Simulation summary

MnP-type PdGe
functional: PBE
formation energy: -0.42 eV/atom

ThSi in Pnma
functional: PBEsol
formation energy: -0.73 eV/atom
observed: formation enthalpy -126 kJ/mol (298 K)

Pd5Mg3 in Pbam
functional: PBE
formation energy: -0.64 eV/atom

Sb5AsSe3Te3 in P3m1
functional: LDA
formation energy: -0.11 eV/atom

ordered Sc0.5Ga0.5N in P3m1
functional: PBE
formation energy: -1.21 eV/atom

NiNbS4 in P-6m2
functional: PBE+D3(BJ)
formation energy: -0.71 eV/atom

ZnS in P6_3mc, starting from P63mc structure 1
functional: r²SCAN
formation energy: -0.98 eV/atom
observed: ZnS (F-43m): formation enthalpy -206 kJ/mol (298 K, thermochemical tables)

ordered MoS1.5Se0.5 in P3m1
functional: rVV10
formation energy: -0.87 eV/atom